First-principles data

orthorhombic Fe8Co6MnNi [Fmmm] by SCAN+rVV10 => theoretical bandgap 0.0 eV
chalcopyrite CuGaS2 [I-42d], Re substituting for Ga, 1 in 8 by HSE (remark: doubtful: it includes the strain energy of another functional's geometry) => substitution energy E_sub 3.3 eV
NaCl-type TmS by PBEsol+SOC (remark: doubtful: the average over energy may be far from the value at the Fermi level itself, and can even change the other way) => N(E) within ~0.2 eV of EF 4.460 states/eV per atom
CsCl-type RuSi [Pm-3m], substitutional Re impurity at the Si site, 1 out of 16 by LDA (remark: doubtful: it includes the strain energy of another functional's geometry) => substitution energy E_sub 4.0 eV
orthorhombic Sr3Al2SnGe [Imm2], (100) surface plane, 10.8 Å slab by GGA-PBEsol => surface energy σ 0.9 J m⁻²
tetragonal NbTe4 [P4/mcc], (100) surface plane, 6.5 Å slab by LDA => work function 4.8 eV
CuGe3As4 [Pmn21] by GGA-PBEsol (remark: without LO-TO splitting) => top zone-centre optical mode 256 cm⁻¹
rhombohedral NaCd4As3 [R-3m], substitutional In impurity at the Cd site (4-fold site), 1 out of 16 by r2SCAN+D3(BJ) => N(E) within ~0.4 eV of EF 0.104 states/eV per atom
scheelite-type YVO4 [I41/a], substitutional Bi impurity at the Y site, 1 out of 4 by HSE => theoretical largest gap near EF 3.953 eV, theoretical occupied-unoccupied gap 3.953 eV [experiment: undoped YVO4 (zircon, I41/amd): band gap 3.8 eV (single crystal, optical absorption and reflectance)]
Y5RuCu4 [P4/mmm] by rev-vdW-DF2 => N(E) within ~0.2 eV of EF 0.643 states/eV per atom
monoclinic Ag2Au2As3PO8 [Pm] by HSE06+D3(BJ) (remark: doubtful: it includes the strain energy of another functional's geometry) => heat of formation -0.7 eV per atom
rhombohedral BaPt3 [R-3m], substitutional La impurity at the Ba site, 1 out of 8 by GGA-PBEsol => N(E) within ~0.4 eV of EF 0.493 states/eV per atom
orthorhombic MnGaIn [Amm2] by GGA-PBEsol => longitudinal acoustic velocity (polycrystalline average) 4.696 km s⁻¹, isotropic aggregate VS 2.729 km s⁻¹, Debye temperature from elastic constants 345.0 K
tetragonal RhCu2In [I-4m2], (100) surface plane, 5.8 Å slab by HSE => N(E) within ~0.2 eV of EF 0.257 states/eV per atom
hexagonal Nb3Te4 [P63/m] by r2SCAN+SOC => N(E) within ~0.4 eV of EF 0.411 states/eV per atom
hexagonal TiPtSi [P63mc], neutral Si vacancy, supercell of 36 atoms by r²SCAN => average outward displacement of the defect's nearest neighbors -0.038 Å, largest atomic shift in the host crystal 0.136 Å